{"compound": "Sr₂OIBr", "space_group": "Ima2", "method": "r²SCAN+D3(BJ)", "mean electron effective mass [m_e]": 0.34}
{"compound": "Al₇As₂Sb₅", "space_group": "R3m", "method": "MACE-MPA-0+D3(BJ) (machine-learned potential)", "remark": "without LO-TO splitting", "highest zone-center phonon frequency [cm-1]": 339}
{"compound": "CuGeF₆", "space_group": "P1̄", "system": "-1% biaxial strain in the (001) plane", "method": "HSE06 hybrid DFT", "remark": "without LO-TO splitting", "highest zone-center phonon frequency [cm-1]": 673}
{"compound": "ZrSnSSe₃", "space_group": "P3m1", "method": "RS-DDH", "calculated smallest direct gap [eV]": 1.735}
{"compound": "TiSi₂C₃", "space_group": "P3m1", "system": "-3% uniaxial strain along [0001]", "method": "WC", "calculated band gap [eV]": 1.2}
{"compound": "CuCrSe₂", "space_group": "R3m", "method": "DFT-LDA", "density of states within about 0.2 eV of the Fermi level [states/eV per atom]": 0.206, "mean Fermi velocity [10⁵ m/s]": 1.918, "spin polarisation near the Fermi level [%]": 84.61, "largest spin moment on one atom [μB]": 2.773}
{"compound": "Pt₂Si", "space_group": "I4/mmm", "method": "r²SCAN+SOC", "density of states within about 0.2 eV of the Fermi level [states/eV per atom]": 0.257, "mean Fermi velocity [10⁵ m/s]": 9.717}
{"compound": "Hf2SnS4Se2", "space_group": "Cm", "method": "SevenNet-0+D3(BJ) (machine-learned potential)", "shear modulus (Hill average) [GPa]": 20.61, "Young's modulus (Hill average) [GPa]": 52.73, "Poisson's ratio (Hill average)": 0.279}
{"compound": "Zn4HgO5", "space_group": "I4/m", "method": "MACE-MPA-0 (machine-learned potential)", "lowest optical phonon at the zone centre (negative if imaginary) [cm⁻¹]": -73.10}
{"compound": "NaBaAgPbSe4", "space_group": "I-4", "method": "r²SCAN+rVV10", "hole mass (harmonic mean over directions) [m_e]": 1.208}
{"compound": "ZrCoNiSi₂", "space_group": "I4̄m2", "system": "+2% uniaxial strain along [001], other dimensions held", "method": "OFR2", "net magnetic moment [μB/atom]": 0.2}
{"compound": "NbPt3", "space_group": "Pm-3m", "system": "+1% biaxial strain in the (001) plane, other dimensions held", "method": "r2SCAN meta-GGA", "remark": "without LO-TO splitting", "highest zone-center phonon frequency [cm-1]": 155}
{"compound": "LaAg₂Al₂", "space_group": "I4/mmm", "system": "+1% uniaxial strain along [110]", "method": "r2SCAN meta-GGA", "lattice constant a [Å]": 4.550, "lattice constant c [Å]": 10.42, "density [g/cm³]": 6.288, "mean distance to the nearest neighbour [Å]": 2.768, "shortest distance from La to its first shell of neighbours [Å]": 3.445, "longest distance from La to its first shell of neighbours [Å]": 3.482}
{"compound": "BaCaH₂N₂", "space_group": "I4₁md", "method": "DFT-LDA", "remark": "doubtful", "hole mass (harmonic mean over directions) [m_e]": 0.840}
{"compound": "Pb₂MgSn₃Se₆", "space_group": "C2/m", "method": "r²SCAN0", "calculated band gap [eV]": 1.5}
{"compound": "antiperovskite Co₃PdN", "method": "vdW-DF-cx", "density of states within about 0.2 eV of the Fermi level [states/eV per atom]": 1.065, "spin polarisation near the Fermi level [%]": -62.81, "largest spin moment on one atom [μB]": 1.521, "experimental value": "Co3PdN (Pm-3m): ordered moment 1.2 μB (film, for Co, magnetometry)"}